Calculated properties

crystal & space group & case & method & remark & result & experimental value \\
\hline
MgZn4Te5 & R3m & - & PBEsol & - & calculated band gap 1.27 eV & - \\
rhombohedral Sc$_2$InAlO$_6$ & R3 & (0001) plane strained biaxially by +2% & PBEsol & doubtful & hole mass (harmonic mean over directions) 1.178 m_e & - \\
WGeO4 & P4/mmm & - & r²SCAN & doubtful: it includes the strain energy of another functional's geometry & formation energy -1.53 eV per atom & - \\
tetragonal SnSi$_2$Ge$_3$ & I-4m2 & (001) plane strained biaxially by +2% & LDA & - & lowest optical phonon at the zone centre (negative if imaginary) 67.80 cm⁻¹ & - \\
rhombohedral SbAlSeTe$_2$ & R3m & - & PBE+D3(BJ) & doubtful & density of states within about 0.2 eV of the Fermi level 0.040 states/eV per atom & - \\
orthorhombic WTiO$_4$ & Pmn2$_1$ & pressure: 8 GPa & r²SCAN & - & density of states within about 0.4 eV of the Fermi level 0.393 states/eV per atom & - \\
tetragonal Ta$_3$NbSi$_4$C$_8$ & I-4m2 & - & PBE & doubtful: it includes the strain energy of another functional's geometry & formation energy 0.20 eV per atom & - \\
orthorhombic Cs$_3$Cl$_2$Br & Immm & - & PET-OMat-S+D3(BJ) (machine-learned potential) & - & bulk modulus 13 GPa & - \\
orthorhombic CuGaCd & Pmmm & (001) plane strained biaxially by -2.25% & LDA & - & volume 16.6 Å³ per atom & - \\
monoclinic Zn$_2$InAl$_3$O$_8$ & Cm & (010) plane strained biaxially by -3% & optB88-vdW & - & calculated band gap 2.43 eV & - \\
tetragonal ScLiZr$_2$O$_6$ & I-42m & - & SevenNet-l3i5 (machine-learned potential) & - & formation energy -2.94 eV per atom & - \\
cubic ordered In$_{0.75}$Ga$_{0.25}$Sb & P-43m & - & PBE & - & formation energy -0.12 eV per atom & - \\
trigonal CrMoN$_2$ & P3m1 & - & PET-OMat-S (machine-learned potential) & - & lowest optical phonon at the zone centre (negative if imaginary) 118.9 cm⁻¹ & - \\
trigonal Zr$_2$Sn$_3$S$_5$Se$_5$ & P3m1 & - & LDA & - & formation energy -0.93 eV per atom & - \\
trigonal TaMoS$_3$Se & P3m1 & (0001) plane strained biaxially by +1% & PBE+D3(BJ) & - & density of states within about 0.2 eV of the Fermi level 0.424 states/eV per atom; energy relative to the unstrained cell 2.691 meV/atom; mean in-plane stress, positive in tension 2.461 GPa & - \\
rutile RuO$_2$ & - & - & r2SCAN+rVV10 & - & density of states within about 0.2 eV of the Fermi level 0.487 states/eV per atom & - \\
monoclinic ZrCl$_4$ & P2/c & (010) plane strained biaxially by +1.2% & HSE06@PBE & - & calculated band gap 5.19 eV & - \\
cubic BAs & F-43m & lattice parameters set to BP values & r²SCAN & - & mean distance to the nearest neighbour 1.964 Å; mean distance from the As site to its 4 nearest neighbours 1.964 Å & - \\
monoclinic ordered Zr$_{0.5}$Ti$_{0.5}$O$_2$ & P2$_1$/m & pressure: 10 GPa & PBE0 & - & calculated band gap 5.28 eV & Zr0.5Ti0.5O2 (alloy, Pbcn) at ambient pressure: band gap 3.65 eV (diffuse reflectance at room temperature) \\
ZrNiGeSi & Pm & - & PW91 & doubtful: it includes the strain energy of another functional's geometry & formation energy -0.37 eV per atom & - \\
BaZnF4 & Cmc21 & -0.5% uniaxial strain along [100] & r²SCAN & - & longest distance from Ba to its first shell of neighbours 3.006 Å; mean transverse strain 0.236 % & - \\
monoclinic Ga$_3$AlPSb$_3$ & Cm & - & PET-MAD-S 1.6 (machine-learned potential) & without LO-TO splitting & highest zone-center phonon frequency 403 cm⁻¹ & - \\
Si3Sb4 & P63/m & +3% uniaxial strain along [1-100] & PET-OMAD-S (machine-learned potential) & - & energy relative to the unstrained cell 2.019 meV/atom; uniaxial stress, positive in tension 0.768 GPa & - \\
wurtzite ZnO & P63mc & - & PBEsol & - & lowest optical phonon at the zone centre (negative if imaginary) 94.80 cm⁻¹ & - \\
PtAsF & - & 2D sheet, +3% in-plane uniaxial strain perpendicular to the shortest lattice vector, other dimensions fixed & PBEsol & - & calculated band gap 1.78 eV & - \\
monoclinic Sc$_3$Y$_2$N$_5$ & C2/m & - & PBEsol & - & formation energy -1.96 eV per atom & - \\
Fe & Im-3m & - & PBE & - & elastic Debye temperature 433.3 K & Debye temperature 467 K (α, bcc) \\
rhombohedral AuAlSe$_2$ & R3m & - & PBEsol & - & density 6.377 g/cm³; mean distance to the nearest neighbour 2.438 Å; lattice constant a 4.208 Å; lattice constant c 19.45 Å; mean distance from the Se site to its 4 nearest neighbours 2.547 Å & - \\
CsKGe2Br6 & Pm & -2% uniaxial strain along [100] & r2SCAN+D3(BJ) & - & volume 34.7 Å³ per atom & - \\
trigonal BaAlSiH & P3m1 & biaxially strained by +1% in the (0001) plane, cell otherwise fixed & LDA & - & mean electron effective mass 0.25 electron masses & - \\
tetragonal ordered Sn$_{0.5}$Ge$_{0.5}$O$_2$ & I-4m2 & uniaxial strain ε = +2.4% along [001] & PBE & - & lowest optical phonon at the zone centre (negative if imaginary) 139.0 cm⁻¹ & - \\
L12 YPd$_3$ & Pm-3m & - & r²SCAN & - & volume 17.2 Å³ per atom & volume 16.74 Å³/atom (diffraction) \\